According to LAK, hexagonal BaNi3Cu2 [P6/mmm, no. 191] has an energy of formation of 0.1 eV per atom.
According to hybrid DFT (HSE06), monoclinic Ga3AlN2P2 [Cm, no. 8] has an energy of formation of -0.4 eV per atom.
At the MACE-MPA-0 (machine-learned potential) level, orthorhombic Sc2BiSbO8 [Immm, no. 71] shows an energy of formation of -2.3 eV per atom.
According to DFT (LDA), trigonal NaSrTlCl6 [P312, no. 149] (remark: doubtful: it includes the strain energy of another functional's geometry) has an energy of formation of -1.7 eV per atom.
According to rVV10, triclinic SrCaN2H [P-1, no. 2] (remark: doubtful: it includes the strain energy of another functional's geometry) has an energy of formation of -0.7 eV per atom.
According to MACE-MPA-0 (machine-learned potential), cubic HfRhCuAl [F-43m, no. 216] has an energy of formation of -0.7 eV per atom.
According to optB86b-vdW, monoclinic HfZr3B4 [Cm, no. 8] (remark: doubtful: it includes the strain energy of another functional's geometry) has an energy of formation of -0.7 eV per atom.
At the DFT-PBEsol level, monoclinic Cu2TiSe3 [C2/m, no. 12] shows an energy of formation of -0.7 eV per atom.
According to DFT (r2SCAN), rhombohedral Sr2AsCl [R-3m, no. 166] has an energy of formation of -2.0 eV per atom.
According to hybrid DFT (HSE06), orthorhombic Mg2Ga2PN [Imma, no. 74] has an energy of formation of -0.3 eV per atom.
At the hybrid DFT (HSE06) level, hexagonal BaAuSn [P-6m2, no. 187] (remark: doubtful: it includes the strain energy of another functional's geometry) shows an energy of formation of -0.7 eV per atom.
At the mBEEF level, tetragonal MgNb2Ni3 [P4/mmm, no. 123] shows an energy of formation of -0.2 eV per atom.
At the BLYP level, tetragonal Ni2CuAl [I-4m2, no. 119] shows an energy of formation of -0.3 eV per atom. When Ni2CuAl (alloy, Pm-3m) is measured, the formation enthalpy is -155.6 kJ/mol (high-temperature direct reaction calorimetry).
According to DFT (LDA), orthorhombic InGaSSe [Pmn21, no. 31] has an energy of formation of -0.5 eV per atom.
According to PET-MAD-S 1.6 (machine-learned potential), tetragonal Rb2NbSeCl5 [I4mm, no. 107] has an energy of formation of -1.8 eV per atom.
At the DFT (r2SCAN) level, GeCrTe3 [R-3] (remark: doubtful: it includes the strain energy of another functional's geometry) shows an energy of formation of -0.3 eV per atom.